Benchmark for ι-Ce7O12

Volume. In the lab it is 15.64 Å³/atom (diffraction). Calculations give 15.44 Å³/atom with r2SCAN+rVV10, 15.59 Å³/atom with r2SCAN and 15.67 Å³/atom with r2SCAN+U.